With PBE, we obtain for ZnMg₅O₆ (space group C2/m) (+0.75% biaxial strain in the (010) plane) an atomic volume of 10 Å^3/atom.

Calculations on β-Cu2HgI4 (space group I-42m) with PBE yield an atomic volume of 35 Å^3/atom. Experiment gives it a volume of 32.45 Å³/atom (diffraction).

With MACE-MPA-0 (machine-learned potential), we obtain for GaAlO3 (space group Pmn21) (+1% biaxial strain in the (001) plane) an atomic volume of 15 Å^3/atom.

With PBE, we obtain for Zn₃Hg₂SeTe₄ (space group Imm2) an atomic volume of 31 Å^3/atom.

With EAM (force field), we obtain for tetragonal zirconium trialuminide (at 5 GPa) an atomic volume of 17 Å^3/atom. In experiments on ZrAl3 (I4/mmm) at ambient pressure, the volume is 17.28 Å³/atom (diffraction).

Calculations on Mo₃WS₅Se₃ (space group Pm) (+1% uniaxial strain along [010]) with GFN1-xTB (tight binding) (remark: doubtful: it relaxed to a cell whose proportions differ from the given one's by over 8%) yield an atomic volume of 18 Å^3/atom.

Calculations on Cs3LuCl3Br3 (space group R3m) with PBE yield an atomic volume of 45 Å^3/atom.

With PBEsol, we obtain for Na2CuCl3 (space group P-3m1) an atomic volume of 19 Å^3/atom.

Calculations on half-Heusler CuMgSb (-1.5% biaxial strain in the (001) plane) with AM05 yield an atomic volume of 20 Å^3/atom. As measured, unstrained CuMgSb (F-43m) has a volume of 19.55 Å³/atom (diffraction).

With PBE, we obtain for L11 PtCo (spins alternating (11-20) planes) an atomic volume of 14 Å^3/atom. Experiment gives PtCo (P4/mmm) a volume of 13.34 Å³/atom (diffraction).

With r2SCAN, we obtain for TiHfGe₂ (space group R-3m) an atomic volume of 19 Å^3/atom.

Calculations on AlGaP₂ (space group P3m1) (-3% uniaxial strain along [11-20]) with PBE+D3(BJ) yield an atomic volume of 20 Å^3/atom.

With PBEsol, we obtain for cubic hafnium(IV) oxide an atomic volume of 11 Å^3/atom. When it is measured, the volume is 11.15 Å³/atom (diffraction).

Calculations on LiNaCl₂ (space group P4/mmm) (-1.5% biaxial strain in the (001) plane) with PET-MAD-S 1.6 (machine-learned potential) yield an atomic volume of 19 Å^3/atom.

Calculations on sinoite (disilicon dinitride oxide) with PBE+D3(BJ) yield an atomic volume of 12 Å^3/atom. Experimentally, it has a volume of 11.76 Å³/atom (diffraction).

With r2SCAN+D4, we obtain for P-aurous bromide an atomic volume of 28 Å^3/atom. In experiments on it, the volume is 28.02 Å³/atom (diffraction).

Calculations on half-Heusler lanthanum platinum bismuthide with PBE yield an atomic volume of 28 Å^3/atom.

Calculations on Ga₂NiMn₂Lu (space group P-62m) with PBE yield an atomic volume of 16 Å^3/atom.

With rigid-ion Morse (force field), we obtain for GeSiO4 (space group I-4) (+2.4% biaxial strain in the (110) plane) (remark: doubtful) an atomic volume of 19 Å^3/atom.

Calculations on MoTiN₂ (space group P-6m2) (at 4 GPa) with r2SCAN yield an atomic volume of 10 Å^3/atom.

Calculations on CrTlO₃ (space group Pnma) with PBE+U yield an atomic volume of 12 Å^3/atom.

With PBEsol, we obtain for MoTl₂O₆ (space group P-31m) an atomic volume of 13 Å^3/atom.

Calculations on PdCo₄Fe₅ (space group P4/mmm) (-0.5% biaxial strain in the (001) plane) with EAM (force field) (remark: doubtful: it relaxed to a cell whose proportions differ from the given one's by over 8%) yield an atomic volume of 12 Å^3/atom.

With PBE, we obtain for Al8P2Bi3Sb3 (space group P3m1) an atomic volume of 29 Å^3/atom.

Calculations on MoSSe (space group P-6m2) (+2% uniaxial strain along [11-20]) with rev-vdW-DF2 yield an atomic volume of 19 Å^3/atom.

With PBE, we obtain for Ga2TeS (space group Ima2) (+0.75% biaxial strain in the (001) plane) an atomic volume of 26 Å^3/atom.

With rigid-ion Morse (force field), we obtain for rock-salt ZnO (space group Fm-3m) an atomic volume of 9 Å^3/atom. Experiment gives ZnO (P63mc) a volume of 11.80 Å³/atom (diffraction).

With PET-OMat-S (machine-learned potential), we obtain for FeTaO₄ (iron orthotantalate) (space group F222) (-0.8% uniaxial strain along [100]) an atomic volume of 13 Å^3/atom.

Calculations on GaInScN₃ (space group I4mm) with PBE yield an atomic volume of 12 Å^3/atom.

Calculations on rock-salt scandium(III) nitride with PBE yield an atomic volume of 12 Å^3/atom. Experiment gives it a volume of 11.39 Å³/atom (diffraction).

Calculations on In₂TeS (space group Ama2) with WC yield an atomic volume of 28 Å^3/atom.

Calculations on Ge2Si (space group I-4m2) (+1% biaxial strain in the (001) plane) with r2SCAN yield an atomic volume of 22 Å^3/atom.